FeCo5 (space group Cmmm); DFT (r2SCAN); mean atomic volume 11.1 Å3/atom
TlCuRhCl6 (space group C2); r2SCAN+U+rVV10; mean atomic volume 25.6 Å3/atom
thallium tungstate (space group P-3m1); DFT (r2SCAN); mean atomic volume 20.0 Å3/atom
Ag6Au5Bi (space group Cmmm); DFT (r2SCAN); mean atomic volume 18.4 Å3/atom
Ca6Tc3O14 (space group P3); DFT (r2SCAN); mean atomic volume 13.3 Å3/atom
Ca2CoPt3Si4 (space group P-4m2); DFT (r2SCAN); mean atomic volume 16.9 Å3/atom
Fr2LiInSb2 (space group Ibam); r2SCAN+rVV10; mean atomic volume 37.3 Å3/atom
Ba2Au4In3Sb (space group P-4m2); DFT (r2SCAN); mean atomic volume 26.6 Å3/atom
YTi(PO4)2 (space group C2); r2SCAN+U; mean atomic volume 12.0 Å3/atom
MgFeGe (space group P4/nmm); DFT (r2SCAN); mean atomic volume 16.0 Å3/atom
Hf2TiFe2Pd2As4 (space group Pm); DFT (r2SCAN); mean atomic volume 16.8 Å3/atom
Ba3Mn2V4O14F2 (space group C2/m); r2SCAN+U; mean atomic volume 14.6 Å3/atom
Cs2HgSe2 (space group Pbam); r2SCAN+rVV10; mean atomic volume 40.0 Å3/atom [expt.: volume 39.83 Å³/atom (100 K, diffraction)]
Mn3Si2Se6 (space group P-31c); DFT (r2SCAN); mean atomic volume 22.5 Å3/atom
Y2Ni2Pt5Ga (space group P4/mbm); DFT (r2SCAN); mean atomic volume 16.3 Å3/atom
BiCdI (space group P21/m); r2SCAN+rVV10; mean atomic volume 35.7 Å3/atom